quartz-type BPO4: calculated and measured properties

Volume: calculated: PBE 10.01 Å³/atom | expt.: 9.48 Å³/atom (diffraction)
Density: calculated: PBE 2.93 g/cm³ | expt.: 3.069 g/cm³ (high-pressure trigonal, quartz form, X-ray density); 3.05 g/cm³ (quartz type, sink-float)